Relaxed structures from a DFT study of Cl on Se's site in GeAsSe (Pnna)

They can include metastable forms and reference structures, such as a clean host or a free molecule. Learned potentials proposed many of the starting structures, and made any amorphous part.

A periodic cell (As16ClGe16Se15, charge -3), relaxed in r2SCAN+rVV10 with forces of up to 0.13 eV/Å left:
48
Lattice="10.1717 0 0 0 10.1885 0 0 0 11.9088" pbc="T T T"
As 8.17 5.673 1.024
Se 7.226 1.535 1.23
As 9.917 3.943 1.246
Se 5.33 8.682 1.171
Se 2.16 1.446 1.375
As 4.59 4.098 1.442
As 2.959 5.899 1.421
Se 0.458 8.386 1.539
Ge 6.466 5.018 2.727
Ge 6.396 10.11 2.736
Ge 8.779 2.434 2.795
Ge 1.052 5.25 2.929
Ge 4.031 7.604 2.85
Ge 1.275 10.079 2.939
Ge 3.508 2.543 3.022
Ge 9.33 7.147 3.269
Se 5.657 6.627 4.308
As 7.992 9.209 4.284
As 9.667 0.813 4.401
As 4.784 0.882 4.367
Se 7.448 3.625 4.389
Se 2.032 3.676 4.496
As 3.078 9.281 4.452
Cl 0.506 7.42 5.199
Se 4.573 3.462 7.24
Se 2.919 6.647 7.326
As 7.196 0.804 7.435
Se 7.861 6.541 7.364
Se 9.74 3.584 7.466
As 5.462 9.262 7.477
As 0.405 9.452 7.54
As 2.143 1.016 7.586
Ge 6.255 2.656 8.849
Ge 3.808 5.049 8.828
Ge 1.506 7.732 8.915
Ge 8.829 5.145 9.017
Ge 6.513 7.648 8.987
Ge 8.838 0.05 9.116
Ge 3.857 0.058 9.099
Ge 1.004 2.594 9.095
As 0.423 6.111 10.423
Se 4.816 1.625 10.54
As 2.097 4.306 10.473
As 5.388 6.035 10.46
Se 8.035 8.558 10.588
Se 2.872 8.705 10.601
Se 9.697 1.628 10.689
As 7.182 4.39 10.75

A periodic cell (As16ClGe16Se15, charge -2, atomic moments summing to 0.6 μB), relaxed in r2SCAN+rVV10 with forces of up to 0.15 eV/Å left:
48
Lattice="10.1717 0 0 0 10.1885 0 0 0 11.9088" pbc="T T T"
As 8.161 5.711 1.182
Se 5.344 8.638 1.215
Se 7.223 1.507 1.263
As 9.854 3.945 1.298
Se 2.175 1.493 1.394
As 2.973 5.896 1.445
Se 0.535 8.43 1.437
As 4.633 4.113 1.492
Ge 8.749 2.414 2.848
Ge 6.464 5.026 2.848
Ge 6.391 10.083 2.768
Ge 1.073 5.203 2.927
Ge 4.035 7.587 2.902
Ge 1.307 10.088 2.917
Ge 3.53 2.559 3.047
Ge 9.462 7.143 3.112
As 8.043 9.089 4.26
As 9.681 0.747 4.39
As 4.771 0.878 4.391
Se 5.62 6.626 4.41
Se 7.421 3.575 4.471
Se 2.069 3.697 4.549
As 3.066 9.283 4.467
Cl 0.544 7.41 5.155
Se 4.65 3.539 7.268
Se 2.886 6.671 7.292
Se 7.917 6.657 7.318
Se 9.767 3.574 7.361
As 7.198 0.875 7.477
As 5.462 9.306 7.49
As 0.374 9.439 7.538
As 2.118 0.995 7.558
Ge 3.783 5.115 8.821
Ge 6.138 2.603 8.916
Ge 8.841 5.141 8.877
Ge 1.473 7.715 8.909
Ge 0.997 2.612 9.041
Ge 6.536 7.669 8.975
Ge 3.809 0.047 9.094
Ge 8.851 0.055 9.137
As 2.076 4.317 10.445
As 5.427 6.018 10.426
As 0.366 6.085 10.39
As 7.165 4.295 10.51
Se 4.709 1.627 10.582
Se 7.987 8.615 10.619
Se 2.872 8.667 10.585
Se 9.704 1.658 10.661

A periodic cell (As16ClGe16Se15, charge -2, atomic moments summing to 0.6 μB), relaxed in r2SCAN+rVV10:
48
Lattice="10.1717 0 0 0 10.1885 0 0 0 11.9088" pbc="T T T"
Se 2.152 1.559 1.381
Se 7.115 1.561 1.433
As 8.022 5.811 1.385
Se 0.766 8.319 1.391
Se 5.294 8.707 1.423
As 4.635 4.203 1.504
As 9.788 4.154 1.595
As 2.902 5.963 1.583
Ge 8.474 8.317 1.702
Ge 1.281 10.1 2.843
Ge 3.612 2.529 3.026
Ge 8.648 2.485 3.006
Ge 6.361 5.076 3.035
Ge 6.274 10.179 3.041
Ge 3.966 7.622 3.065
Ge 1.24 5.078 3.183
As 8.106 8.999 4.188
As 9.686 0.708 4.372
As 2.87 9.254 4.545
As 4.577 0.839 4.631
Se 7.253 3.537 4.631
Cl 0.353 6.538 4.596
Se 5.453 6.608 4.618
Se 2.177 3.534 4.69
Se 4.685 3.546 7.286
Se 9.825 3.556 7.336
Se 2.909 6.609 7.327
Se 7.979 6.669 7.336
As 5.546 9.383 7.275
As 7.285 0.942 7.369
As 2.104 0.92 7.491
As 0.415 9.288 7.511
Ge 6.171 2.549 8.865
Ge 3.836 5.076 8.888
Ge 8.87 5.111 8.85
Ge 6.431 7.651 8.931
Ge 3.875 10.172 8.938
Ge 8.854 0.006 9.04
Ge 1.032 2.549 9
Ge 1.522 7.643 8.965
As 7.227 4.137 10.43
As 0.393 6.001 10.414
Se 4.743 1.543 10.491
As 2.102 4.23 10.462
As 5.511 5.875 10.513
Se 3.02 8.628 10.525
Se 9.766 1.548 10.609
Se 7.885 8.695 10.575

A periodic cell (As16ClGe16Se15, charge -1), relaxed in r2SCAN+rVV10:
48
Lattice="10.1717 0 0 0 10.1885 0 0 0 11.9088" pbc="T T T"
Se 5.353 8.585 1.236
Se 7.229 1.478 1.279
Se 2.191 1.542 1.387
As 9.766 3.956 1.351
As 8.164 5.786 1.424
As 2.999 5.879 1.435
Se 0.589 8.468 1.378
As 4.691 4.118 1.521
Ge 6.388 10.046 2.769
Ge 8.703 2.394 2.901
Ge 1.09 5.181 2.902
Ge 4.018 7.57 2.92
Ge 1.327 10.128 2.889
Ge 6.428 5.026 3.002
Ge 9.567 7.205 3.041
Ge 3.56 2.569 3.051
As 8.083 9.009 4.25
As 9.694 0.706 4.391
As 4.758 0.854 4.404
Se 5.549 6.641 4.505
As 3.037 9.277 4.455
Se 7.366 3.5 4.556
Se 2.092 3.699 4.561
Cl 0.471 7.32 5.134
Se 4.674 3.553 7.263
Se 9.799 3.577 7.286
Se 2.883 6.702 7.281
Se 7.936 6.718 7.29
As 7.204 0.905 7.495
As 2.118 0.981 7.538
As 5.459 9.33 7.489
As 0.371 9.429 7.545
Ge 3.775 5.131 8.79
Ge 8.854 5.142 8.782
Ge 6.099 2.593 8.921
Ge 1.469 7.713 8.919
Ge 1.001 2.622 8.993
Ge 6.547 7.686 8.958
Ge 3.796 0.053 9.095
Ge 8.857 0.058 9.139
As 2.068 4.326 10.407
As 7.171 4.273 10.383
As 5.445 6.014 10.379
As 0.339 6.07 10.359
Se 4.683 1.645 10.592
Se 9.71 1.681 10.624
Se 7.971 8.639 10.622
Se 2.884 8.66 10.585

A periodic cell (As32ClGe32Se31, charge -3), relaxed in r2SCAN+rVV10:
96
Lattice="10.1717 10.1885 0 10.1717 -10.1885 0 10.1717 0 -11.9088" pbc="T T T"
As 18.318 -4.435 -10.855
As 20.08 -6.162 -10.675
Se 15.589 -1.514 -10.683
Se 27.595 1.475 -10.702
Se 12.435 1.483 -10.624
Se 17.479 1.601 -10.551
Se 20.72 8.532 -10.586
Se 25.767 -1.643 -10.547
Se 22.494 1.49 -10.522
As 24.935 4.154 -10.479
As 23.292 -4.253 -10.37
As 13.092 -4.225 -10.391
Se 20.729 -1.759 -10.324
As 14.853 4.206 -10.311
As 19.954 4.194 -10.309
As 18.199 5.934 -10.329
Ge 18.952 -7.701 -9.181
Ge 16.65 -5.131 -9.157
Ge 11.514 -0.066 -9.115
Ge 16.599 -0.047 -9.09
Ge 26.713 -0.026 -9.123
Ge 14.272 -2.559 -9.01
Ge 21.594 -0.067 -8.956
Ge 21.365 -4.928 -8.884
Ge 24.329 -2.578 -8.873
Ge 18.875 2.522 -8.859
Ge 23.93 2.531 -8.95
Ge 13.707 2.553 -8.883
Ge 19.286 7.62 -8.914
Ge 16.514 5.079 -8.721
Ge 21.63 5.104 -8.742
Ge 19.432 -2.96 -8.564
Se 17.599 -6.601 -7.552
As 9.813 0.904 -7.604
Se 15.815 -3.578 -7.529
As 13.185 -0.931 -7.507
As 18.202 -0.889 -7.487
As 8.064 -0.849 -7.52
As 14.891 0.846 -7.511
As 25.112 0.936 -7.526
As 23.386 -0.81 -7.393
As 19.898 0.849 -7.409
Se 12.15 3.559 -7.416
Se 22.58 3.539 -7.254
Se 10.519 -3.518 -7.237
Se 17.448 3.515 -7.224
Se 15.647 6.688 -7.226
Cl 20.97 -2.617 -6.775
Se 18.157 -3.498 -4.653
Se 9.781 3.521 -4.662
Se 14.759 3.483 -4.712
Se 14.923 -6.673 -4.622
Se 13.079 -3.533 -4.641
Se 13.114 6.758 -4.565
As 15.654 -0.887 -4.452
As 12.309 0.885 -4.466
Se 7.929 -3.545 -4.446
As 10.563 -0.875 -4.407
As 17.378 0.842 -4.438
As 7.212 0.875 -4.372
Se 19.897 3.592 -4.429
As 5.451 -0.859 -4.31
As 20.698 -0.766 -4.284
As 22.435 0.958 -4.29
Ge 8.903 5.122 -3.159
Ge 14.01 5.093 -3.154
Ge 13.984 -5.099 -3.122
Ge 16.396 2.689 -3.064
Ge 11.7 -2.514 -2.976
Ge 16.737 -2.534 -2.996
Ge 11.236 2.566 -3.027
Ge 8.851 -5.043 -2.851
Ge 14.02 0.054 -2.854
Ge 6.157 2.574 -2.942
Ge 11.656 7.705 -2.932
Ge 11.167 -7.591 -2.816
Ge 6.54 -2.49 -2.826
Ge 8.912 0.014 -2.789
Ge 3.785 0.07 -2.724
Ge 18.989 0.082 -2.721
As 12.314 4.226 -1.57
As 12.334 -5.904 -1.457
As 15.654 -4.194 -1.542
As 7.244 4.263 -1.528
As 10.572 5.977 -1.545
As 5.377 -4.15 -1.448
As 10.647 -4.105 -1.441
Se 14.91 1.667 -1.411
Se 18.129 -1.607 -1.297
Se 13.095 -1.517 -1.338
Se 9.842 1.623 -1.331
Se 4.744 1.658 -1.255
Se 9.704 -8.52 -1.185
As 7.169 -5.817 -1.161
Se 2.859 -1.508 -1.237
Se 8.014 -1.513 -1.225

A periodic cell (As32ClGe32Se31, charge -2, atomic moments summing to 0.6 μB), relaxed in r2SCAN+rVV10:
96
Lattice="10.1717 10.1885 0 10.1717 -10.1885 0 10.1717 0 -11.9088" pbc="T T T"
Se 27.616 1.461 -10.691
As 19.954 -6.12 -10.626
As 18.262 -4.35 -10.625
Se 15.611 -1.593 -10.624
Se 12.42 1.483 -10.614
Se 20.728 8.508 -10.588
Se 25.758 -1.683 -10.544
Se 17.473 1.53 -10.542
Se 22.509 1.481 -10.53
As 23.279 -4.246 -10.355
Se 20.803 -1.751 -10.406
As 24.988 4.164 -10.437
As 23.271 5.934 -10.375
As 19.95 4.144 -10.307
As 14.837 4.198 -10.304
As 18.207 5.894 -10.327
Ge 18.911 -7.71 -9.118
Ge 11.493 -0.077 -9.118
Ge 16.593 -0.095 -9.058
Ge 26.726 -0.06 -9.141
Ge 16.613 -5.134 -8.991
Ge 14.244 -2.594 -8.961
Ge 21.642 -0.091 -8.964
Ge 23.961 2.511 -8.958
Ge 21.364 -4.974 -8.901
Ge 13.697 2.547 -8.881
Ge 18.873 2.462 -8.862
Ge 19.303 7.579 -8.914
Ge 24.336 -2.594 -8.844
Ge 19.567 -2.995 -8.695
Ge 16.521 5.047 -8.718
Ge 21.635 5.048 -8.743
As 9.798 0.87 -7.588
Se 17.564 -6.665 -7.452
As 18.238 -1.03 -7.502
As 8.063 -0.89 -7.53
As 13.154 -0.937 -7.497
As 14.87 0.831 -7.498
As 25.16 0.93 -7.541
Se 15.717 -3.599 -7.395
As 23.426 -0.801 -7.381
As 19.902 0.76 -7.425
Se 12.154 3.576 -7.388
Se 22.59 3.482 -7.261
Se 10.539 -3.561 -7.245
Se 17.448 3.465 -7.229
Se 15.649 6.649 -7.217
Cl 21.145 -2.604 -6.818
Se 13.081 -3.538 -4.654
Se 9.783 3.499 -4.656
Se 14.838 3.521 -4.678
Se 14.909 -6.703 -4.643
Se 7.975 -3.528 -4.578
Se 18.202 -3.49 -4.635
Se 19.987 3.508 -4.587
Se 13.076 6.691 -4.587
As 12.289 0.852 -4.459
As 10.547 -0.901 -4.425
As 15.661 -0.891 -4.447
As 7.209 0.84 -4.398
As 17.404 0.851 -4.422
As 5.461 -0.905 -4.349
As 20.682 -0.838 -4.3
As 22.451 0.865 -4.338
Ge 8.89 -5.111 -3.078
Ge 13.989 -5.114 -3.148
Ge 8.902 5.092 -3.147
Ge 13.992 5.096 -3.124
Ge 11.666 -2.559 -2.999
Ge 16.747 -2.55 -2.993
Ge 6.142 2.534 -2.968
Ge 11.221 2.537 -3.015
Ge 16.285 2.555 -3.037
Ge 11.206 -7.64 -2.902
Ge 6.577 -2.556 -2.907
Ge 13.978 -0.011 -2.858
Ge 11.649 7.648 -2.936
Ge 3.797 0.001 -2.753
Ge 8.9 -0.013 -2.802
Ge 19.024 0.038 -2.714
As 15.656 -4.22 -1.554
As 12.325 -5.948 -1.511
As 10.583 -4.195 -1.52
As 7.228 4.22 -1.543
As 12.306 4.189 -1.548
As 17.375 4.176 -1.497
As 10.566 5.943 -1.527
As 15.651 5.943 -1.499
Se 14.843 1.604 -1.374
Se 2.891 -1.585 -1.26
Se 8.017 -1.581 -1.274
Se 13.065 -1.576 -1.347
Se 18.088 -1.585 -1.272
Se 4.734 1.601 -1.284
Se 9.825 1.584 -1.328
Se 9.732 -8.521 -1.244

A periodic cell (As16ClGe16Se15, charge -3), relaxed in r2SCAN+rVV10 with forces of up to 0.12 eV/Å left:
48
Lattice="10.1717 0 0 0 10.1885 0 0 0 11.9088" pbc="T T T"
As 9.875 4.317 1.161
As 3.269 5.776 1.191
Se 5.544 8.71 1.204
Se 7.357 1.605 1.302
Se 2.03 1.456 1.399
As 8.008 5.928 1.399
As 4.8 3.925 1.473
Se 0.321 8.505 1.499
Ge 4.145 7.531 2.708
Ge 6.346 0.109 2.779
Ge 1.322 5.508 2.769
Ge 9.008 2.555 2.9
Ge 3.449 2.526 2.997
Ge 6.441 4.908 3.007
Ge 8.856 7.626 2.983
Ge 1.2 10.097 3.017
As 3.036 9.102 4.314
As 4.609 0.837 4.405
Se 2.052 3.76 4.413
Se 5.49 6.555 4.434
As 7.87 9.323 4.439
As 9.705 0.756 4.645
Se 7.374 3.441 4.564
Cl 9.757 6.7 4.83
As 0.515 9.466 7.209
Se 2.796 6.671 7.297
As 2.236 1.008 7.445
Se 4.755 3.597 7.381
Se 9.812 3.613 7.445
As 7.205 0.984 7.51
Se 8.042 6.559 7.485
As 5.536 9.32 7.493
Ge 3.758 5.193 8.833
Ge 9.013 0.021 8.902
Ge 1.13 2.568 8.979
Ge 1.249 7.669 8.978
Ge 6.621 7.695 8.982
Ge 6.124 2.591 9.054
Ge 8.929 5.068 9.127
Ge 3.806 10.169 9.072
As 5.417 6.123 10.422
As 2.238 4.155 10.486
Se 8.143 8.673 10.519
Se 4.721 1.518 10.636
Se 9.873 1.511 10.55
As 7.067 4.293 10.587
Se 2.943 8.581 10.557
As 0.467 5.818 10.749

A periodic cell (As16ClGe16Se15, charge -3), relaxed in r2SCAN+rVV10 with forces of up to 0.11 eV/Å left:
48
Lattice="10.1717 0 0 0 10.1885 0 0 0 11.9088" pbc="T T T"
Se 5.301 8.736 1.346
Se 2.171 1.596 1.379
Se 7.147 1.654 1.369
As 7.965 5.857 1.411
Se 0.726 8.384 1.371
As 2.851 6.013 1.541
As 4.606 4.23 1.615
As 9.768 4.249 1.69
Ge 8.451 8.355 1.692
Ge 1.239 10.153 2.838
Ge 6.264 0.07 2.915
Ge 8.64 2.542 3.009
Ge 3.94 7.689 2.988
Ge 3.5 2.608 3.072
Ge 6.345 5.147 3.102
Ge 1.237 5.152 3.308
As 8.057 9.103 4.142
As 9.666 0.762 4.393
As 4.619 0.961 4.513
As 2.906 9.36 4.487
Se 7.216 3.556 4.648
Se 5.378 6.701 4.616
Cl 0.301 6.632 4.709
Se 2.031 3.404 4.775
Se 9.874 3.491 7.187
Se 7.921 6.654 7.159
As 2.267 1.004 7.319
Se 4.693 3.465 7.3
Se 2.958 6.615 7.296
As 7.24 0.817 7.388
As 0.632 9.315 7.473
As 5.427 9.327 7.497
Ge 8.919 5.097 8.623
Ge 3.877 5.078 8.839
Ge 6.203 2.476 8.886
Ge 1.137 2.557 8.851
Ge 6.561 7.627 8.862
Ge 8.997 10.168 8.921
Ge 1.678 7.651 9.043
Ge 3.702 10.114 9.252
As 7.359 4.15 10.234
As 0.34 5.992 10.257
As 2.094 4.274 10.369
As 5.62 5.891 10.384
Se 8.083 8.596 10.437
Se 9.873 1.544 10.482
Se 4.901 1.557 10.616
Se 3.236 7.944 10.813

A periodic cell (As16ClGe16Se15, charge -2, net moment 1 μB), relaxed in HSE06:
48
Lattice="10.1717 0 0 0 10.1885 0 0 0 11.9088" pbc="T T T"
As 8.169 5.706 1.225
Se 5.351 8.629 1.229
Se 7.221 1.502 1.271
As 9.848 3.942 1.304
Se 2.161 1.481 1.399
As 4.623 4.111 1.502
As 2.976 5.889 1.453
Se 0.559 8.386 1.474
Ge 8.748 2.406 2.836
Ge 6.399 10.077 2.766
Ge 6.462 5.006 2.856
Ge 1.068 5.205 2.925
Ge 4.037 7.583 2.898
Ge 1.32 10.066 2.912
Ge 3.512 2.558 3.034
Ge 9.45 7.145 3.134
As 8.045 9.098 4.259
As 9.685 0.733 4.356
As 4.766 0.873 4.354
Se 7.422 3.55 4.448
Se 5.622 6.615 4.39
As 3.084 9.278 4.449
Se 2.051 3.691 4.519
Cl 0.578 7.447 5.144
Se 4.637 3.541 7.284
Se 2.892 6.69 7.311
Se 7.924 6.669 7.338
Se 9.749 3.569 7.37
As 7.202 0.897 7.505
As 5.471 9.34 7.523
As 2.104 0.993 7.574
As 0.375 9.437 7.559
Ge 3.791 5.128 8.814
Ge 6.117 2.61 8.915
Ge 8.848 5.148 8.871
Ge 1.481 7.715 8.922
Ge 0.986 2.619 9.033
Ge 6.541 7.674 8.976
Ge 3.796 0.053 9.102
Ge 8.853 0.066 9.147
As 2.08 4.326 10.418
As 5.437 6.022 10.416
As 0.372 6.08 10.386
As 7.159 4.286 10.472
Se 4.688 1.648 10.57
Se 9.685 1.686 10.646
Se 2.894 8.65 10.581
Se 7.993 8.615 10.603

A periodic cell (As16ClGe16Se15, charge -3), relaxed in HSE06 with forces of up to 0.10 eV/Å left:
48
Lattice="10.1717 0 0 0 10.1885 0 0 0 11.9088" pbc="T T T"
As 8.187 5.659 1.036
Se 7.222 1.533 1.232
As 9.925 3.932 1.236
Se 5.341 8.673 1.179
Se 2.143 1.427 1.371
As 4.59 4.084 1.449
As 2.975 5.886 1.423
Se 0.469 8.346 1.574
Ge 6.474 4.999 2.717
Ge 6.401 10.107 2.728
Ge 8.784 2.431 2.771
Ge 4.048 7.593 2.844
Ge 1.056 5.251 2.921
Ge 1.283 10.06 2.932
Ge 3.489 2.528 3.001
Ge 9.312 7.149 3.292
As 4.77 0.867 4.328
Se 5.681 6.615 4.277
As 7.993 9.227 4.287
As 9.673 0.81 4.366
Se 7.466 3.617 4.356
As 3.09 9.264 4.427
Se 2.016 3.657 4.46
Cl 0.514 7.453 5.183
Se 4.549 3.457 7.244
Se 7.872 6.543 7.413
Se 2.927 6.667 7.35
As 7.192 0.819 7.455
Se 9.699 3.587 7.491
As 5.465 9.286 7.511
As 2.119 1.013 7.598
As 0.399 9.448 7.578
Ge 6.245 2.683 8.839
Ge 3.819 5.053 8.817
Ge 1.517 7.732 8.936
Ge 8.832 5.15 9.05
Ge 6.517 7.655 9.001
Ge 3.843 0.075 9.102
Ge 8.829 0.06 9.127
Ge 0.986 2.602 9.085
As 2.107 4.303 10.449
As 0.445 6.104 10.433
Se 4.796 1.661 10.514
As 5.388 6.048 10.459
Se 8.028 8.573 10.588
Se 2.896 8.702 10.597
Se 9.681 1.643 10.676
As 7.176 4.406 10.773

A periodic cell (As16ClGe16Se15, charge -2, net moment 1 μB), relaxed in DD-RSH-CAM:
48
Lattice="10.1717 0 0 0 10.1885 0 0 0 11.9088" pbc="T T T"
As 8.172 5.713 1.223
Se 5.352 8.629 1.227
Se 7.22 1.501 1.271
As 9.848 3.941 1.298
Se 2.156 1.481 1.4
As 2.976 5.891 1.447
As 4.624 4.11 1.5
Se 0.559 8.382 1.478
Ge 8.746 2.406 2.838
Ge 6.399 10.076 2.767
Ge 6.463 5.007 2.858
Ge 1.07 5.201 2.92
Ge 4.039 7.584 2.898
Ge 1.318 10.065 2.916
Ge 3.507 2.558 3.036
Ge 9.455 7.139 3.139
As 8.045 9.092 4.264
As 9.682 0.733 4.365
As 4.768 0.876 4.363
Se 5.622 6.616 4.393
Se 7.425 3.553 4.452
Se 2.048 3.694 4.524
As 3.085 9.279 4.457
Cl 0.581 7.446 5.138
Se 4.634 3.54 7.28
Se 2.892 6.69 7.308
Se 7.925 6.667 7.335
Se 9.747 3.569 7.368
As 7.201 0.898 7.497
As 5.47 9.338 7.514
As 2.105 0.995 7.567
As 0.376 9.436 7.551
Ge 3.789 5.128 8.812
Ge 6.116 2.613 8.913
Ge 8.847 5.148 8.872
Ge 1.482 7.716 8.921
Ge 0.984 2.618 9.033
Ge 6.542 7.674 8.974
Ge 3.797 0.054 9.101
Ge 8.852 0.066 9.145
As 2.08 4.325 10.423
As 5.435 6.024 10.419
As 0.372 6.081 10.392
As 7.159 4.287 10.478
Se 4.688 1.65 10.57
Se 9.684 1.685 10.647
Se 7.994 8.614 10.603
Se 2.896 8.65 10.582

A periodic cell (As16ClGe16Se15, charge -3), relaxed in DD-RSH-CAM:
48
Lattice="10.1717 0 0 0 10.1885 0 0 0 11.9088" pbc="T T T"
As 8.188 5.665 1.039
Se 7.222 1.532 1.233
As 9.923 3.932 1.234
Se 5.34 8.675 1.177
Se 2.137 1.428 1.374
As 4.591 4.084 1.45
As 2.975 5.888 1.418
Se 0.468 8.343 1.574
Ge 6.475 5.001 2.724
Ge 6.402 10.105 2.73
Ge 8.782 2.43 2.776
Ge 4.049 7.594 2.845
Ge 1.057 5.249 2.916
Ge 1.28 10.058 2.935
Ge 3.484 2.529 3.005
Ge 9.319 7.14 3.296
As 4.772 0.871 4.339
Se 5.681 6.618 4.283
As 7.994 9.219 4.292
As 9.672 0.808 4.377
Se 7.467 3.618 4.363
As 3.09 9.266 4.435
Se 2.011 3.662 4.465
Cl 0.517 7.449 5.18
Se 4.547 3.456 7.242
Se 2.928 6.668 7.347
As 7.194 0.821 7.448
Se 7.872 6.542 7.405
Se 9.699 3.585 7.487
As 5.465 9.286 7.5
As 2.122 1.017 7.591
As 0.402 9.449 7.567
Ge 6.243 2.684 8.837
Ge 3.815 5.053 8.816
Ge 1.519 7.734 8.934
Ge 8.831 5.149 9.044
Ge 6.519 7.655 8.995
Ge 3.846 0.077 9.1
Ge 8.831 0.06 9.124
Ge 0.984 2.602 9.085
As 0.442 6.106 10.435
Se 4.796 1.664 10.517
As 2.104 4.304 10.455
As 5.388 6.047 10.458
Se 8.03 8.571 10.584
Se 2.897 8.704 10.597
Se 9.681 1.641 10.677
As 7.175 4.401 10.768
